ordered W₀.₂₅Mo₀.₇₅S₂ [Pmm2] ((010) biaxial strain, ε = +1%) was studied in LDA, where its calculated smallest valence-to-conduction band gap at the same k-point equals 1.337 eV.

Within HSE06, Hf3TiO8 [Cmmm] (on the lattice of Hf3ZrO8) is found to have a calculated smallest valence-to-conduction band gap at the same k-point of 3.146 eV.

Within PBE, wurtzite MgO [P63mc] (+3% biaxial strain in the (11-20) plane) is found to have a calculated smallest valence-to-conduction band gap at the same k-point of 3.422 eV. Measurements on unstrained MgO (rock salt, Fm-3m) find a band gap of 7.83 eV.

AlB₂N₃ [Fmm2] was studied in LDA, where its calculated smallest valence-to-conduction band gap at the same k-point equals 3.500 eV.

Within HSEsol, AgNaNb₂O₆ [R3] is found to have a calculated smallest valence-to-conduction band gap at the same k-point of 3.363 eV.

Within r2SCAN, ordered MgSn₀.₅Si₀.₅O₃ [R3] is found to have a calculated smallest valence-to-conduction band gap at the same k-point of 4.167 eV.

Within GW (G₀W₀@PBE), rutile SnO2 [P42/mnm] is found to have a calculated smallest valence-to-conduction band gap at the same k-point of 1.852 eV. When it is measured, the band gap is 3.5 eV (approximate).

ordered CdS₀.₅Te₀.₅ [P3m1] was studied in HSE06, where its calculated smallest valence-to-conduction band gap at the same k-point equals 0.956 eV.

ordered Cd₀.₅Zn₀.₅S₀.₇₅Se₀.₂₅ [P3m1] ((0001) biaxial strain, ε = +1.5%) was studied in r2SCAN+rVV10, where its calculated smallest valence-to-conduction band gap at the same k-point equals 1.329 eV.

Within LDA, ordered Sc₀.₇₅In₀.₂₅N [P2₁/m] (uniaxially strained by -0.75% along [100]) is found to have a calculated smallest valence-to-conduction band gap at the same k-point of 0.779 eV.

Within GW (G₀W₀@PBE), cubic perovskite STO ((001) biaxial strain, ε = +1.5%) is found to have a calculated smallest valence-to-conduction band gap at the same k-point of 3.457 eV. Experimentally, unstrained SrTiO3 (cubic perovskite, Pm-3m) has a smallest direct gap of 3.75 eV.

ordered LiTa₀.₅Nb₀.₅O₃ [R-3] (uniaxial ε_[1-100] = +1.5%, ε⊥ = 0) was studied in PBEsol, where its calculated smallest valence-to-conduction band gap at the same k-point equals 2.789 eV.

Within PBE0@PBE, diopside (calcium magnesium metasilicate) is found to have a calculated smallest valence-to-conduction band gap at the same k-point of 8.024 eV.

Within HSEsol, SrMgGe [F-43m] is found to have a calculated smallest valence-to-conduction band gap at the same k-point of 1.394 eV.

ordered YSc₀.₅In₁.₅N₃ [C2] (uniaxially strained by +2.4% along [001]) was studied in HSEsol, where its calculated smallest valence-to-conduction band gap at the same k-point equals 2.198 eV.

Ge₂O₈SnZr [Cmmm] was studied in HSE06, where its calculated smallest valence-to-conduction band gap at the same k-point equals 3.624 eV.

O₆Pb₂SnTi [Pmm2] ((001) biaxial strain, ε = -2.4%) was studied in LDA, where its calculated smallest valence-to-conduction band gap at the same k-point equals 1.829 eV.

Within PBE, InGaSTe [Pm] (+0.8% biaxial strain in the (001) plane) is found to have a calculated smallest valence-to-conduction band gap at the same k-point of 1.079 eV.

MgNb₂O₆ (magnesium niobate) [P2₁2₁2] was studied in HSE06@PBE, where its calculated smallest valence-to-conduction band gap at the same k-point equals 5.028 eV. When MgNb2O6 (Pbcn) is measured, the optical gap is 4.2 eV (single crystal, 15 K, optical absorption edge).

Within GW (G₀W₀@PBE), AlAs₃GaIn [P3m1] ([0001]–[11-20] shear strain: +5.4%) is found to have a calculated smallest valence-to-conduction band gap at the same k-point of 0.536 eV.

InAl5N6 [P3m1] (-0.8% biaxial strain in the (0001) plane) was studied in HSE06@PBE, where its calculated smallest valence-to-conduction band gap at the same k-point equals 2.700 eV.

Within PW91, lutetium hafnate pyrochlore is found to have a calculated smallest valence-to-conduction band gap at the same k-point of 2.502 eV.

Within PBE, Ge₃HfO₈ [P-4m2] (at p = 12 GPa) is found to have a calculated smallest valence-to-conduction band gap at the same k-point of 3.096 eV.

Within PBEsol, SnHf5N8 [R-3m] is found to have a calculated smallest valence-to-conduction band gap at the same k-point of 1.570 eV.

tetragonal bismuth chloride oxide (uniaxially strained by -1% along [001]) was studied in r2SCAN+D4, where its calculated smallest valence-to-conduction band gap at the same k-point equals 3.373 eV. In experiments on unstrained BiOCl (P4/nmm), the smallest direct gap is 3.5 eV (298 K, optical absorption).

Within HSE06, GeF2 [Pnma] is found to have a calculated smallest valence-to-conduction band gap at the same k-point of 5.640 eV.

Within PBE, Li2PdC2 [P-3m1] (remark: doubtful: the gap is so narrow that the bands may be crossed or inverted) is found to have a calculated smallest valence-to-conduction band gap at the same k-point of 0.419 eV.

ordered PbS₀.₇₅Se₀.₂₅ [R-3m] ((0001) biaxial strain, ε = -2%) was studied in PBE0, where its calculated smallest valence-to-conduction band gap at the same k-point equals 1.154 eV.

SiGe [Cm] (-1% biaxial strain in the (010) plane) was studied in GFN1-xTB (tight binding), where its calculated smallest valence-to-conduction band gap at the same k-point equals 0.462 eV.

Within HSE06, diamond-cubic Ge [Fd-3m] is found to have a calculated smallest valence-to-conduction band gap at the same k-point of 0.335 eV.

Within GW (G₀W₀@PBE), ordered Sn₀.₅Ge₀.₅O₂ [Cmmm] (uniaxially strained by +3% along [001]) is found to have a calculated smallest valence-to-conduction band gap at the same k-point of 1.855 eV.

Within HSE06@PBE, O₆PbSrZr₂ [P4/mmm] (at the lattice parameters of BaSrZr₂O₆) is found to have a calculated smallest valence-to-conduction band gap at the same k-point of 4.451 eV.